r2SCAN meta-GGA run on VWMnFe3Al2 (R3m) finished: net spin moment = 0.00 μ_B/atom
r2SCAN meta-GGA run on Zr2BeB3 (R-3) finished: shear modulus of elasticity = 200 GPa, elastic modulus (E) = 454 GPa
r2SCAN+rVV10 run on Na2ScInS4 (R-3m) finished: E_f = -1.58 eV per atom
a search for surface states (r2SCAN) run on kotoite (magnesium orthoborate) finished: theoretical combined extension of occupied and unoccupied surface states into the gap = 0.96 eV, theoretical intrusion of filled surface bands into the bulk gap = 0.18 eV, theoretical extent of unoccupied surface states into the band gap = 0.78 eV
r2SCAN+rVV10 run on Ra2Ba2O(O2)3 (Cmmm) finished: V/N = 18.6 Å³ per atom
r2SCAN meta-GGA run on Ba3ZnO4 (Cmm2) finished: energy above the convex hull of competing phases = 97 meV per atom
r2SCAN meta-GGA run on La3Pd15Bi2 (P63/mmc), H in an interstitial position (H_i) finished: binding energy for single-H insertion = 0.50 eV, partial atomic volume of a single added H atom = 3.6 Å³, net spin moment change of the simulation cell after inserting one hydrogen atom = 0.00 μB
rev-vdW-DF2 run on germanium arsenide (GeAs) (R3m) finished: area-normalized exfoliation energy = 16.6 meV Å⁻²
r2SCAN meta-GGA run on MgAs2O5 (P21/c) finished: shear modulus of elasticity = 26 GPa, elastic modulus (E) = 62 GPa
r2SCAN meta-GGA run on iron monosilicide (FeSi) (C2/m) finished: bulk modulus B = 167 GPa; vs measured: FeSi (B20, P213): bulk modulus 176 GPa (single crystal, single-crystal X-ray diffraction)
r2SCAN meta-GGA run on Ta19Nb4TlBi (P4mm) finished: average surface energy γ_avg of the Wulff particle = 0.57 J/m2, Wulff area fraction of the main facet family = 83 %, flatness of the Wulff construction = 8.73, Wulff shape elongation = 1, equilibrium crystal shape (ECS) sphericity Ψ = 0.47
r2SCAN meta-GGA run on Y2CoAl (P63/mmc) finished: bulk modulus B = 46 GPa
r2SCAN meta-GGA run on tantalum disilicide (TaSi2) (Cmcm) finished: net spin moment = 0.00 μ_B/atom
r2SCAN+rVV10 run on Zn5S3F4 (P21212) finished: effective static dielectric constant seen by a point charge = 8.8
r2SCAN meta-GGA run on SrFeGe2 (P21/m) finished: E_f = -0.32 eV per atom
r2SCAN meta-GGA run on Lu2TiO5 (Cmcm) finished: theoretical energy band gap = 3.34 eV